First-principles data

formula & symmetry & case & method & remark & result & experiment \\
\hline
Cs4Na2Li2TeSe3 & Fmm2 & at 4.5 GPa & HSE & - & calculated band gap 3.10 eV & - \\
Ir$_5$Pt & Cmmm, #65 & - & HSE & without LO-TO splitting & highest optical phonon frequency at Γ 207 cm-1 & - \\
Ba$_2$Cu & Amm2, #38 & - & MS-B86bl & - & V/N 44.5 Å^3/atom & - \\
GeN$_2$Zn & R-3m, #166 & +2% biaxial strain in the (10-10) plane & GGA-PBEsol & - & strain energy per atom 8.007 meV atom⁻¹; mean in-plane stress (negative in compression) 4.442 GPa & - \\
MoNbSSe$_3$ & P3m1, #156 & - & r²SCAN+D3(BJ) & - & mean density of states in a window of roughly ±0.2 eV centred on E$_F$ 0.495 states/eV per atom & - \\
CdCo3Al2 & P4/mmm & - & LDA & - & V/N 11.9 Å^3/atom & - \\
FeNi$_6$Sb & Cmmm, #65 & - & r²SCAN & - & mean density of states in a window of roughly ±0.2 eV centred on E$_F$ 0.970 states/eV per atom; spin polarization near E$_F$ -54.60 %; largest on-site spin moment 3.240 μ_B & - \\
CdKNaS$_4$Sn & I-4, #82 & - & LDA & - & calculated band gap 1.74 eV & - \\
HgO & P3221 & +0.8% uniaxial strain along [0001] & HSE06+D3 & - & V/N 17.3 Å^3/atom & unstrained HgO (Imm2): volume = 16.13 Å³/atom (diffraction) \\
Al$_4$Nb$_4$V$_3$W & P2/m, #10 & - & r²SCAN & - & mean density of states in a window of roughly ±0.4 eV centred on E$_F$ 0.756 states/eV per atom; max. Γ phonon freq. (computed cell) 517.2 cm-1; enthalpy of mixing ΔH$_{mix}$ from the Imma end members NbVAl and NbWAl -9.059 meV atom⁻¹ & - \\
CdGeP$_2$ & P-4m2, #115 & - & r²SCAN & - & mass per unit volume 4.557 g/cm3; average nearest-neighbour interatomic distance 2.410 angstrom; unit-cell parameter a 3.888 angstrom; c 5.956 angstrom; average nearest-neighbor distance at the 4-coordinate Cd site 2.533 angstrom & CdGeP2 (chalcopyrite, I-42d): density = 4.618 g/cm³ (X-ray) \\
AgAuO$_4$Sr$_2$ & C2/m, #12 & - & HSE & - & lowest zone-center optical phonon frequency (negative if imaginary) 71.68 cm-1 & - \\
V3Al & P4/mmm & -2.4% biaxial strain in the (100) plane & r²SCAN & - & V/N 13.4 Å^3/atom & - \\
YGaF6 & Fm-3m & - & HSE & - & enthalpy of formation -3.58 eV atom⁻¹ & - \\
Y2Se3 & P21/m & - & r²SCAN+rVV10 & - & enthalpy of formation -2.16 eV atom⁻¹ & - \\
Pd$_3$Zr & I4/mmm, #139 & - & HSE & - & calculated band gap 0.00 eV & - \\